Bi2Ba2S7 (space group Imma) / GAM (remark: doubtful) / D(E) averaged from about 0.4 eV below to about 0.4 eV above EF 0.297 states/eV per atom
C16H8N2 (space group P-1), at 3 GPa / r²SCAN+D3(BJ) / volume per atom 8.8 Å^3/atom; vs measured: C16H8N2 (P-1) at ambient pressure: volume = 10.38 Å³/atom (103 K, diffraction)
Bi2O2Te (space group I4/mmm), +0.8% biaxial strain in the (100) plane / SCAN+rVV10 / volume per atom 20.3 Å^3/atom
AlCsTe2 (space group Ama2) / PET-OMAD-S (machine-learned potential) / bulk modulus K 6 GPa
Ir2HgGa (space group P42/mmc) / LAK (remark: doubtful) / reflectance (589 nm) 51.25 % / real part of the complex refractive index at 589 nm 3.159 / extinction coefficient k at 589 nm 2.936 / real part of the complex refractive index at 193 nm 2.393
CuPt9Cr2 (space group P4/mmm) / vdW-DF2 / calculated energy gap 0.00 eV
Ag3TeF8 (space group C222) / r²SCAN-L (remark: doubtful: it includes the strain energy of another functional's geometry) / heat of formation -1.48 eV/atom
CaIrO3-type Al2O3 (space group Cmcm), at 1.5 GPa / HSE06+BSE / real part of the complex refractive index at 589 nm with excitonic effects 1.847; vs measured: Al2O3 (sapphire, R-3c) at ambient pressure: refractive index = 1.76 (birefringent)
Co4V3TaGe4 (space group P-1) / r2SCAN / D_calc 9.229 g/cm³ / average nearest-neighbor distance 2.379 Å / unit-cell parameter a 7.102 Å / lattice parameter b 7.104 Å / c lattice constant 7.850 Å
Al2SeSCl2 (space group Pm) / r²SCAN+D3(BJ) / heat of formation -1.44 eV/atom
ordered NiS0.5Se0.5 (space group I-4m2) / SCAN (remark: doubtful: it includes the strain energy of another functional's geometry) / total energy with respect to the P-4m2-ordered phase 13.43 meV per atom
Al4Ni2CoW (space group P4/mmm) / MS-B86bl / magnetic moment per atom 0.19 μB per atom